TASK run on VAl2Fe [I4/mmm] finished: net magnetic moment = 1.02 μB per atom
PET-OMat-S (machine-learned potential) run on Co2FeZn3 [#65] finished: bulk modulus = 133 GPa
PBEsol run on ErGa4Ti2 [#139], biaxial ε_∥ = +1%, (001) plane finished: volume = 17.3 Å³ per atom [expt.: unstrained ErGa4Ti2 (I4/mmm): volume = 17.57 Å³/atom (diffraction)]
revTPSS run on BeAs2 [C2/c] finished: calculated smallest direct gap = 0.405 eV
DSH run on CH8AsN3O4 [#14], at 4 GPa finished: calculated band gap = 7.96 eV
PET-OMat-S (machine-learned potential) run on BaLaSn2O6 [P4/mmm] (remark: without LO-TO splitting) finished: highest zone-center phonon frequency = 597 cm⁻¹
r2SCAN+D3(BJ) run on VSe2 [R-3m], on the lattice of SnSe2 finished: density of states within about 0.2 eV of the Fermi level = 0.825 states/eV per atom, spin polarisation near the Fermi level = 78.33 %, largest spin moment on one atom = 1.613 μB
PBEsol run on C3N6Y2 [#167], biaxial ε_∥ = +2.4%, (0001) plane finished: energy relative to the unstrained cell = 4.960 meV/atom, mean in-plane stress, positive in tension = 2.221 GPa
r2SCAN run on Ba3HfTi2O9 [Amm2], -1.5% biaxial strain in the (010) plane finished: hole mass (harmonic mean over directions) = 1.298 m_e, mean in-plane stress, positive in tension = -5.357 GPa
PET-MAD-S 1.6 (machine-learned potential) run on HfZr4N5 [I4/mmm], -2.4% biaxial strain in the (001) plane finished: energy relative to the unstrained cell = 25.40 meV/atom, mean in-plane stress, positive in tension = -14.98 GPa
HSE06 run on CaCl6Li2Pb [#146], under uniaxial strain of -1.5% in the [0001] direction finished: calculated band gap = 5.21 eV
PBEsol run on Ni3ZnO7 [R-3], +2% biaxial strain in the (0001) plane (remark: doubtful) finished: hole mass (harmonic mean over directions) = 5.492 m_e
PBEsol run on Al3GaP2Sb2 [#8], biaxial ε_∥ = +2%, (001) plane finished: energy relative to the unstrained cell = 7.061 meV/atom, mean in-plane stress, positive in tension = 2.271 GPa
mBEEF run on Ag3SiTe4 [#31] (remark: doubtful: it includes the strain energy of another functional's geometry) finished: formation energy = -0.14 eV per atom
PBEsol run on CoCu5Ru6 [#71] finished: density of states within about 0.4 eV of the Fermi level = 1.254 states/eV per atom
r2SCAN run on Mg8Pt4Pd2ZnCu [P2/m] finished: formation energy = -0.68 eV per atom
PET-OMat-S (machine-learned potential) run on LaPb2PtSi [#107] finished: elastic constant C44 = 19.13 GPa, Poisson's ratio (Hill average) = 0.381, longitudinal speed of sound in a polycrystal = 3.046 km/s, transverse speed of sound in a polycrystal = 1.337 km/s, elastic Debye temperature = 153.3 K
PBEsol run on Cr3FeMo2 [#166] finished: volume = 12.4 Å³ per atom
PET-OMAD-S (machine-learned potential) run on simple cubic As finished: bulk modulus = 82 GPa [expt.: As (R-3m): bulk modulus = 63.1 GPa (298 K)]
HSE06 run on MgCd6Te7 [R3m], on the lattice of MgZn6Te7 finished: calculated smallest direct gap = 2.290 eV
LDA run on O [#136], at 3 GPa finished: net magnetic moment = 1.00 μB per atom
r2SCAN+SOC run on Ge6MoZr2 [#21] finished: formation energy = -0.37 eV per atom
r2SCAN+D3(BJ) run on 1T-TiTe2 [P-3m1], -0.5% uniaxial strain along [11-20] finished: lattice constant a = 3.775 Å, lattice constant c = 6.568 Å, density = 6.228 g/cm³, mean distance to the nearest neighbour = 2.758 Å, shortest distance from Te to its first shell of neighbours = 2.758 Å, longest distance from Te to its first shell of neighbours = 2.762 Å [expt.: unstrained TiTe2 (CdI2 type, P-3m1): a = 3.764 Å (X-ray diffraction), density = 6.26 g/cm³ (X-ray diffraction)]
PBEsol run on GaIrRhZn [#216] finished: elastic constant C44 = 117.1 GPa, Poisson's ratio (Hill average) = 0.310, longitudinal speed of sound in a polycrystal = 5.224 km/s, transverse speed of sound in a polycrystal = 2.743 km/s, elastic Debye temperature = 384.7 K